ordered Ge₀.₅Si₀.₅O₂ (space group F222, #22) | SevenNet-l3i5+D3(BJ) (machine-learned potential) | mean atomic volume 15 Å^3/atom
L11 PtCu (space group R-3m) | DFT (PBE) | mean atomic volume 14 Å^3/atom
HfZr2CN2 (space group P-3m1) | PET-OMat-S (machine-learned potential) | mean atomic volume 12 Å^3/atom
CsRb (space group P21/m) | DFT (PBE) | mean atomic volume 79 Å^3/atom
ordered LiTa₀.₅Nb₀.₅O₃ (space group R3, #146) | SevenNet-l3i5 (machine-learned potential) | mean atomic volume 11 Å^3/atom
KRbAgAlF₆ (space group F4̄3m, #216) | DFT (LDA) | mean atomic volume 14 Å^3/atom
ordered PbTe₀.₅S₀.₅ (space group R3̄m, #166) | DFT (PBEsol) | mean atomic volume 29 Å^3/atom
Hf₄TiSnSi₂O₁₆ (space group P4̄m2, #115) | DFT (LDA) | mean atomic volume 11 Å^3/atom
ordered Sn₀.₂₅Si₀.₇₅ (space group P2/m, #10) | DFT (PBEsol) | mean atomic volume 23 Å^3/atom
Ba2SrCa15 (space group C2/m) | DFT (r2SCAN) | mean atomic volume 46 Å^3/atom
Y4TiNi3O12 (space group P-1) | DFT (PBE) | mean atomic volume 11 Å^3/atom
ordered BiTe₀.₅Se₀.₅ (space group R3̄m, #166) | DFT (PBEsol) | mean atomic volume 29 Å^3/atom
ordered Mg₀.₅Cd₀.₅Te₀.₅S₀.₅ (space group Cm, #8) | DFT (PBE) | mean atomic volume 30 Å^3/atom
FePt (space group R-3m) | MEAM (force field) | mean atomic volume 14 Å^3/atom [observed: FePt (P4/mmm): volume = 13.70 Å³/atom (diffraction)]
NaIn (space group Fd3̄m, #227) | PET-OMAD-S (machine-learned potential) | mean atomic volume 24 Å^3/atom [observed: volume = 24.63 Å³/atom (diffraction)]
ordered Sn₁.₅Si₀.₅GeC (space group Cmm2, #35) | DFT (PBE) | mean atomic volume 20 Å^3/atom